Simulation summary

HSE06 hybrid DFT predicts that Ba6Bi3IBr2 (C2/m) has a calculated smallest direct gap of 1.571 eV and a hole mass (harmonic mean over directions) of 0.549 m_e.
DFT (PBEsol) predicts that ZnCd2BeTe4 (R3m) has a calculated smallest direct gap of 1.002 eV.
mTASK predicts that HgCd3Te4 (R3m) has a calculated smallest direct gap of 0.982 eV. As measured, Cd0.75Hg0.25Te (alloy, F-43m) has an optical gap of 1.15 eV (film, electrodeposited as x = 0.72, annealed at 300 C with Hg loss, optical absorption).
DD-r2SCANH gives cubic cadmium telluride a calculated smallest direct gap of 1.640 eV. Measurements on CdTe (F-43m) find a band gap of 1.45 eV (298 K).
rSCAN gives scandium niobate (C2/c) (on the lattice of LuNbO4) a calculated smallest direct gap of 3.840 eV. In the lab, unstrained ScNbO4 (monoclinic wolframite-type, P2/c) shows a band gap of 4.8 eV (powder, UV-vis diffuse reflectance).
r2SCAN meta-GGA predicts that K2LaTlI6 (R3) (on the lattice of K2YTlI6) (remark: doubtful: two programs disagree under PBEsol) has a calculated smallest direct gap of 3.295 eV.
HSE06 hybrid DFT predicts that HgAg2SiSe4 (I-42m) (+4.5% shear strain between [110] and [001]) has a calculated smallest direct gap of 0.991 eV, an energy relative to the unstrained cell of 3.422 meV/atom and a shear stress of 0.928 GPa.
PBE0-1/3 gives Ag2InGaSe4 (I-4) a calculated smallest direct gap of 2.371 eV. In experiments on AgGa0.5In0.5Se2 (alloy, I-42d), the band gap is 1.4 eV (optical transmission edge).
DFT-LDA predicts that tungsten hexachloride (R-3) (at 4 GPa) has a calculated smallest direct gap of 1.104 eV.
HSE06 hybrid DFT gives ScCa2O3Cl (P4/nmm) a calculated smallest direct gap of 5.611 eV.
SCAN gives Al2GaN3 (P63mc) a calculated smallest direct gap of 3.696 eV. As measured, Al2GaN3 (alloy, P63mc) has a band gap of 4.87 eV (film, optical transmittance and reflectance).
PBE0 predicts that Al3In2P5 (I-4m2) has a calculated smallest direct gap of 2.816 eV, a shear modulus (Hill average) of 44.06 GPa, a Young's modulus (Hill average) of 112.3 GPa, an elastic constant C11 of 150.7 GPa, an elastic constant C12 of 35.62 GPa and an elastic constant C13 of 62.79 GPa.